## Sc-Pt-Sn compound ScPt<sub>9</sub>Sn<sub>2</sub> in P4/mmm, In dopant on a Sn site, 1 in every 4 substituted
DFT-HSE06 results
near-Fermi-level density of states (DOS, window half-width ≈ 0.4 eV): 0.425 states/eV per atom

## Zr-Pt-Zn compound Zr<sub>4</sub>PtZn in C2/m, (1 0 0) facet, thickness t = 21.7 Å
DFT-PBEsol results
near-Fermi-level density of states (DOS, window half-width ≈ 0.2 eV): 1.030 states/eV per atom

## CaRu<sub>2</sub>Zn<sub>2</sub>B (calcium ruthenium zinc boride) in P4/mmm, neutral missing Ru atom, 24-atom cell, chemical potentials of the pure elements
DFT-r2SCAN results
E<sub>form</sub>: 2.12 eV

## InYAl<sub>2</sub>N<sub>4</sub> (indium yttrium aluminum nitride) in P3m1, neutral Y-on-In antisite defect, +3% biaxial epitaxial strain on (0001) (ordered-phase indexing), 32-atom simulation cell, elemental phases as reference
DFT-HSE06 results
remark: doubtful: it includes the strain energy of another functional's geometry
E<sub>form</sub>: -3.05 eV

## ordered W<sub>0.25</sub>Mo<sub>0.75</sub>Se<sub>1.5</sub>Te<sub>0.5</sub> in Imm2, neutral missing Se atom (site 2 of 3), 24-atom cell, chemical potentials of the pure elements
rVV10 results
E<sub>form</sub>: 3.06 eV

## KInO<sub>2</sub> (potassium indium oxide) in R-3m
DD-RSH-CAM results
computed maximum gap around the Fermi energy: 5.229 eV
computed highest occupied to lowest unoccupied eigenvalue gap: 5.229 eV

## Pt-Ni compound Pt<sub>5</sub>Ni<sub>7</sub> in C2/m
SevenNet-0 (machine-learned potential) results
average volume per atom: 13.0 Å^3/atom

## Ag<sub>2</sub>CuSnTe<sub>4</sub> (silver copper tin telluride) in I-42m
DFT-PBEsol results
remark: without LO-TO splitting
ω<sub>max</sub>(Γ): 186 cm-1

## tetragonal TlS in I4/mcm, (101) surface, 5.1 Å film
SCAN results
VBM depth below vacuum: 5.17 eV

## Li3TaNb2Co3Al3 in Cc
DFT-PBEsol results
Hill-averaged shear modulus G<sub>H</sub>: 84.84 GPa
polycrystalline Young's modulus (Hill): 210.9 GPa
ν<sub>H</sub>: 0.243
isotropic aggregate V<sub>P</sub>: 6.094 km/s
speed of sound (shear waves, polycrystal): 3.550 km/s
elastic Debye temperature θ<sub>D</sub>: 495.3 K

## Mo-Pt-Ni compound MoPt<sub>3</sub>Ni<sub>3</sub> in P6<sub>3</sub>/m
DFT-PBEsol results
lowest optical-branch frequency at the BZ center (negative for an imaginary mode): 76.65 cm-1

## LiIrPb<sub>2</sub>O<sub>6</sub> (lithium iridium lead oxide) in R3, Bi dopant on a Pb site (site 2 of 2), 1 in every 8 substituted
vdW-DF3-opt1 results
remark: doubtful: it includes the strain energy of another functional's geometry
substitution energy E<sub>sub</sub>: -0.53 eV

## AgCl in R3m
DFT-PBEsol results
average volume per atom: 25.5 Å^3/atom
measured: AgCl (Fm-3m): volume 21.33 Å³/atom (diffraction)

## CdIn<sub>2</sub>SeTe<sub>3</sub> in P1, neutral In-on-Se antisite defect, 35-atom cell, chemical potentials of the pure elements
BEEF-vdW results
remark: doubtful: it includes the strain energy of another functional's geometry
E<sub>form</sub>: 2.26 eV

## copper(I) tetracyanoborate in P-43m, Se dopant on a Cu site, 1 in every 4 substituted
DFT-HSE06 results
computed maximum gap around the Fermi energy: 2.571 eV
computed highest occupied to lowest unoccupied eigenvalue gap: 1.402 eV
total magnetization of the cell: 1 Bohr magnetons
largest atomic spin magnetic moment: 0.338 Bohr magnetons

## americium monoantimonide in R-3m, Ga dopant on a Sb site, 1 in every 14 substituted
PBEsol+SOC results
remark: doubtful
near-Fermi-level density of states (DOS, window half-width ≈ 0.4 eV): 2.039 states/eV per atom

## CsAgBr<sub>2</sub> (cesium silver bromide), (100)-oriented film, approximately 10 Å thick
vdW-DF3-opt1 results
VBM depth below vacuum: 5.52 eV

## La<sub>6</sub>Cu<sub>3</sub>Zn<sub>11</sub>InGa<sub>9</sub> in P2
HSEsol results
remark: doubtful: the average over energy may be far from the value at the Fermi level itself, and can even change the other way
near-Fermi-level density of states (DOS, window half-width ≈ 0.4 eV): 0.336 states/eV per atom

## Co-Rh-Cu-Al compound Co<sub>3</sub>RhCu<sub>4</sub>Al<sub>8</sub> in Imm2
DFT-PBEsol results
average volume per atom: 12.4 Å^3/atom

## Hf5PtZn4 in P4/mmm, (101) surface, 6.5 Å film
DFT-PBEsol results
near-Fermi-level density of states (DOS, window half-width ≈ 0.2 eV): 0.970 states/eV per atom

## Mg-Ag compound MgAg<sub>3</sub> in C2/m, neutral Mg-on-Ag antisite defect (site 3 of 3), cell size N<sub>atoms</sub> = 32
MVS results
near-Fermi-level density of states (DOS, window half-width ≈ 0.4 eV): 0.267 states/eV per atom

## BaPtGe (barium platinum germanide) in P2<sub>1</sub>3, (0 0 1) facet, thickness t = 10.1 Å
DFT-PBEsol results
near-Fermi-level density of states (DOS, window half-width ≈ 0.2 eV): 0.556 states/eV per atom

## Fe<sub>3</sub>CuSb<sub>4</sub>Te<sub>4</sub> in Pm
HISS results
remark: not the ground state; doubtful
alloy formation enthalpy from the Pnma parent compounds CuSbTe and FeSbTe: -1.202 meV per atom

## Hf<sub>2</sub>ZrNbS<sub>8</sub> (hafnium zirconium niobium sulfide) in P-3m1, Sb dopant on a S site (site 1 of 4), 1 in every 24 substituted
rVV10 results
substitution energy E<sub>sub</sub>: 3.28 eV